Crystal; Space group; Case; Theory; Remark; Calculated band gap [eV]; lab value
CdMgSr2As2Se; R3m, no. 160; -; HSE06; -; 1.69; -
Mo6MgCaS8; P-1, no. 2; -; HSE06; -; 2.00; -
SiOS3; I-4, no. 82; -; HSE06; -; 3.78; -
Nb4La11TlO28; Pm, no. 6; -; HSE06; -; 3.44; -
MgZnO2; Imma; -; HSE06; -; 3.66; Mg0.5Zn0.5O (alloy): band gap 4.5 eV (film)
ordered Sr0.5Ca1.5NF; P-4m2, no. 115; -; HSE06; -; 2.07; -
Zr2SmN3; C2/m, no. 12; -; r2SCAN; 4f levels left out; 0.00; -
ZnRh4CsAs3; P4/mmm, no. 123; -; r²SCAN+rVV10; -; 0.00; -
Ir2CoTe3I3; P4_2/mmc, no. 131; spin polarization neglected; r2SCAN; -; 0.00; -
Ta2MgO4; Pnnm, no. 58; -; r2SCAN; -; 1.83; -
BeZnSe2; Pmc2_1, no. 26; -; HSE06; -; 3.52; -
orthorhombic perovskite strontium plumbate; -; -; HSE06; -; 1.41; band gap 1.76 eV (optical)